DFT results

## Sc3MgIn2 (space group P4/mmm)
HSE06 results
D(E) averaged from about 0.2 eV below to about 0.2 eV above EF: 0.534 states/eV per atom
arithmetic mean of the Voigt and Reuss shear moduli: 35.03 GPa
Hill Young's modulus EH: 89.28 GPa
C11: 82.18 GPa
C12: 52.39 GPa
C13: 60.37 GPa

## BaPt3Ag2 (space group P6/mmm)
LDA results
D(E) averaged from about 0.2 eV below to about 0.2 eV above EF: 0.364 states/eV per atom

## cubic TaRu2In (space group Fm-3m), with the lattice vectors of TaRu2Al
LDA results
D(E) averaged from about 0.2 eV below to about 0.2 eV above EF: 0.123 states/eV per atom

## cubic AgCuAl6 (space group Fm-3m)
HSE06 results
remark: doubtful
D(E) averaged from about 0.2 eV below to about 0.2 eV above EF: 0.326 states/eV per atom

## ScPt2Ga4 (space group R-3m)
HSE06 results
D(E) averaged from about 0.2 eV below to about 0.2 eV above EF: 0.165 states/eV per atom

## cubic V2MoFe (space group F-43m)
mBEEF results
remark: doubtful
D(E) averaged from about 0.2 eV below to about 0.2 eV above EF: 0.758 states/eV per atom
average vF: 3.731 10⁵ m/s
spin polarization near EF: 15.29 %
maximum site-projected spin moment: 2.386 Bohr magnetons

## Zr2ZnC (space group R-3m)
HSEsol results
D(E) averaged from about 0.2 eV below to about 0.2 eV above EF: 0.283 states/eV per atom
average vF: 5.772 10⁵ m/s

## monoclinic tungsten mononitride (WN) (space group Cm)
HISS results
D(E) averaged from about 0.2 eV below to about 0.2 eV above EF: 0.087 states/eV per atom

## rhombohedral MnRhF6 (space group R-3), with the lattice vectors of CoRhF6
r²SCAN results
D(E) averaged from about 0.2 eV below to about 0.2 eV above EF: 0.676 states/eV per atom
spin polarization near EF: 100 %
maximum site-projected spin moment: 3.587 Bohr magnetons

## tetragonal TiPt4Al3 (space group P4/mmm)
r2SCAN+SOC results
D(E) averaged from about 0.2 eV below to about 0.2 eV above EF: 0.437 states/eV per atom

## fct iron platinum, P = 12 GPa
WC results
D(E) averaged from about 0.2 eV below to about 0.2 eV above EF: 0.645 states/eV per atom
average vF: 5.103 10⁵ m/s
spin polarization near EF: -31.46 %
maximum site-projected spin moment: 2.855 Bohr magnetons
observed: FePt (P4/mmm): ordered moment = 2.8 μB (for Fe, by neutron diffraction, on a bulk sample)

## monoclinic ordered Zr0.5Ti0.5Te2 (space group P2/m), +1.8% shear deformation between [010] and [100]
r2SCAN+rVV10 results
remark: doubtful
D(E) averaged from about 0.2 eV below to about 0.2 eV above EF: 0.306 states/eV per atom